{"compound": "Cs2Ni2Cr3O12", "space_group": "P213", "system": "temperature: 300", "method": "Boltzmann equation in PET-OMat, on a structure that the potential relaxed and DFT didn't", "κC/(κP + κC) at 300 K (phonon BTE, ML potential) [%]": 42.53, "4-phonon scattering normalised by total scattering for heat-transporting modes at 300 K (phonon Boltzmann equation, MLFF) [%]": 10.4, "phonon mean free path at which the normalized cumulative κL reaches 0.5 (BTE with an MLFF, T = 300 K) [nm]": 26.1, "lattice thermal conductivity along the a axis at 300 K from the Boltzmann transport equation with a machine learning interatomic potential [W/mK]": 1.01, "MLIP-BTE κl ∥ b at 300 K [W/mK]": 1.01, "lattice thermal conductivity κL in the c direction at 300 K from the phonon BTE with a machine learning interatomic potential [W/mK]": 1.01}
{"compound": "Lu3BiMo2O12", "space_group": "P2/c", "system": "(013) surface plane", "method": "r2SCAN+U", "remark": "may be polar", "E_surf [J/m^2]": 0.93}
{"compound": "VMo2Tc", "space_group": "Fm-3m", "method": "r2SCAN", "remark": "the magnetic order is undecided", "net spin moment [μB/atom]": 0.01}
{"compound": "B2 CuBe", "system": "(100) surface plane", "method": "PBEsol", "E_surf [J/m^2]": 2.19}
{"compound": "Au3NbTe4", "space_group": "P-43m", "method": "HSE06", "calculated VBM–CBM gap [eV]": 1.57}
{"compound": "Bi2SnTe4", "space_group": "R-3m", "method": "r2SCAN+rVV10", "incompressibility [GPa]": 32, "measured": "bulk modulus 35 GPa (synchrotron powder XRD in a diamond anvil cell)"}
{"compound": "ZnTe", "space_group": "F-43m", "method": "r2SCAN+rVV10", "net spin moment [μB/atom]": 0.00}
{"compound": "Co2MnGa2O8", "space_group": "C2/m", "method": "r2SCAN+U", "shear modulus G [GPa]": 88, "Young's modulus [GPa]": 220}
{"compound": "ScGaAs2", "space_group": "Pmc2_1", "method": "r2SCAN", "volume [Å³/atom]": 25.4}
{"compound": "ZrTi", "space_group": "Pmma", "method": "PBEsol", "volume [Å³/atom]": 19.6}
{"compound": "perovskite lanthanum tungsten nitride", "system": "temperature: 600, bands: hse06, carriers: holes, doping: 19", "method": "perturbation theory (r2SCAN)", "high-frequency dielectric constant used as input to AMSET": 11.5}
{"compound": "Tl2CaSe2", "space_group": "R-3m", "system": "temperature: 300", "method": "derived from AMSET without the carriers' screening of phonons (r2SCAN's bands fitted to HSE06's, with spin-orbit coupling), and from the phonons' Boltzmann equation (r2SCAN+rVV10)", "dimensionless figure of merit at 600 K, optimised over electron concentration, with the phonon thermal conductivity scaled from 300 K": 0.65}